Calculated properties

Ca2Al2Te5 (calcium aluminum telluride) (P-3m1), -0.8% biaxial strain in the (0001) plane
functional: PET-OMAD-S+D3(BJ) (machine-learned potential)
volume: 30.1 Å3/atom

ZnSnO2 (Imma)
functional: r²SCAN+D3(BJ)-ATM
volume: 16.7 Å3/atom

SnNb2O6 (C2/c), +3% biaxial strain in the (001) plane
functional: PBEsol
volume: 13.3 Å3/atom
experiment: unstrained SnNb2O6 (C2/c): volume 12.87 Å³/atom (diffraction)

PbTe (lead telluride) (P63/mmc), +2% uniaxial strain along [0001]
functional: GFN1-xTB (tight binding)
volume: 30.1 Å3/atom
experiment: unstrained PbTe (Fm-3m): volume 29.18 Å³/atom (diffraction)

Ag2Se (silver selenide) (P-3m1)
functional: MACE-MPA-0 (machine-learned potential)
volume: 20.8 Å3/atom
experiment: Ag2Se (P212121): volume 19.86 Å³/atom (290 K, diffraction)

Y2Cr2Si3 (yttrium chromium silicide) (C2/m)
functional: r2SCAN
volume: 19.0 Å3/atom

C6H6N2O5 (P21/c), at 1 GPa
functional: HSE06+D3
volume: 9.4 Å3/atom
experiment: C6H6N2O5 (P21/c) at ambient pressure: volume 10.14 Å³/atom (150 K, diffraction)

C10H4O2Se4 (P-1)
functional: rVV10
remark: doubtful: the cell isn't fully relaxed
volume: 14.0 Å3/atom

TiAuAl (P63/mmc), -0.75% biaxial strain in the (10-10) plane
functional: r²SCAN+SOC
volume: 16.0 Å3/atom

NaLa2Se3 (sodium lanthanum selenide) (P-3m1)
functional: PBEsol
volume: 27.4 Å3/atom

NaCl-type NpP
functional: PBEsol
volume: 21.1 Å3/atom

Co7Mo6 mu phase, at 4.5 GPa
functional: PBEsol
volume: 12.1 Å3/atom
experiment: Co7Mo6 (R-3m) at ambient pressure: volume 12.90 Å³/atom (diffraction)

CrRu2MgZn intermetallic (Pmmn)
functional: r2SCAN
volume: 14.0 Å3/atom

Zr4Pd4In2BiSb (I-4)
functional: HSE06
volume: 21.5 Å3/atom

CdHg3PbSe5 (cadmium mercury lead selenide) (Imm2)
functional: PBEsol
volume: 30.6 Å3/atom

rock salt SnTe
functional: PET-OMat-S (machine-learned potential)
volume: 32.8 Å3/atom
experiment: volume 31.55 Å³/atom (diffraction)

Ga4B3N6P (R3m)
functional: PET-OMat-S (machine-learned potential)
volume: 10.1 Å3/atom

Ta3VC3Si (R3m)
functional: r2SCAN
volume: 12.0 Å3/atom

TiPd2Au4 intermetallic (C2/m)
functional: EAM (force field)
volume: 16.6 Å3/atom

MoWAs2Br2 (P3m1), -1% biaxial strain in the (0001) plane
functional: r²SCAN+rVV10
volume: 20.3 Å3/atom

In2Ba3As2P2 (Cm), -1.5% biaxial strain in the (001) plane
functional: r2SCAN
volume: 30.3 Å3/atom

Mg2AsP7 (P1)
functional: HSE06
volume: 20.0 Å3/atom

Ta3Ag intermetallic (Pm-3n)
functional: r2SCAN
volume: 17.8 Å3/atom

K5PtCuO2 (potassium platinum copper oxide) (P4/mmm)
functional: r2SCAN
volume: 28.7 Å3/atom